Simulation summary

| Crystal | Space group | expt. | Functional | Result |
|---|---|---|---|---|
| Ti2Si2O7 | C2/m | - | HSE06 | modulus of elasticity (HSE06) 198 GPa; rigidity modulus 75.1 GPa; K_HSE06 179 GPa; Poisson's ratio ν (polycrystalline) 0.316 |
| Bi1 Ca2 Mn1 O6 | Cmc2₁ | - | HSE06 | modulus of elasticity (HSE06) 76 GPa; rigidity modulus 29 GPa; bulk modulus 62 GPa; lowest shear modulus over all planes and directions 9.9 GPa; Ranganathan–Ostoja-Starzewski index of elastic anisotropy 2.428 |
| H-LaBO3 | P21/m | - | HSE06 | modulus of elasticity (HSE06) 117 GPa; rigidity modulus 44.2 GPa; bulk modulus 110 GPa |
| Mg1 O3 Zr1 | R-3 | - | HSE06 | modulus of elasticity (HSE06) 199 GPa; rigidity modulus 77 GPa; bulk modulus 156 GPa; lowest shear modulus over all planes and directions 55.7 GPa; κ_min 1.689 W/(m K) |
| KLaO2 | R-3m | - | HSE06 | modulus of elasticity (HSE06) 99 GPa; rigidity modulus 39 GPa; bulk modulus 71 GPa; θD 360 K |
| Ca2 Hf3 O8 | C2/m | - | HSE06 | modulus of elasticity (HSE06) 142 GPa; G_HSE06 54 GPa; K_HSE06 123 GPa; characteristic acoustic impedance 36.25 MRayl |
| Ti3B3N | Cmcm | - | HSE06 | modulus of elasticity (HSE06) 487 GPa; rigidity modulus 204.6 GPa; K_HSE06 261 GPa; Poisson's ratio ν (polycrystalline) 0.189 |
| Al4V2O9 | P-3c1 | - | HSE06 | modulus of elasticity (HSE06) 277 GPa; rigidity modulus 105.4 GPa; bulk modulus 249 GPa; lowest shear modulus over all planes and directions 73.7 GPa |
| Ba1 S3 Sn1 | Pnma | - | HSE06 | modulus of elasticity (HSE06) 67 GPa; rigidity modulus 26.1 GPa; K_HSE06 50 GPa; Poisson's ratio ν (polycrystalline) 0.277 |
| YCrTeO6 | P-31c | - | HSE06 | modulus of elasticity (HSE06) 211 GPa; rigidity modulus 82 GPa; K_HSE06 163 GPa |
| In2 Se1 Sn1 | I-42d | - | HSE06 | modulus of elasticity (HSE06) 46 GPa; G_HSE06 18 GPa; bulk modulus 34.4 GPa |
| Mg6 O8 V1 | Fm-3m | - | HSE06 | modulus of elasticity (HSE06) 262 GPa; rigidity modulus 108.3 GPa; bulk modulus 151 GPa; lowest shear modulus over all planes and directions 86.8 GPa; Pugh ratio (K/G) 1.39 |
| Ruddlesden-Popper SrLa₂Al₂O₇ | - | shear modulus 100 GPa (polycrystal, 88.1% dense, ultrasonic), bulk modulus 137 GPa, Debye temperature 586 K (polycrystal, 88.1% dense, from elastic constants, ultrasonic sound velocities) | HSE06 | modulus of elasticity (HSE06) 250 GPa; rigidity modulus 99 GPa; bulk modulus 177 GPa; θD 581 K |
| O13 V7 | P-1 | - | HSE06 | modulus of elasticity (HSE06) 254 GPa; G_HSE06 99 GPa; bulk modulus 194.3 GPa |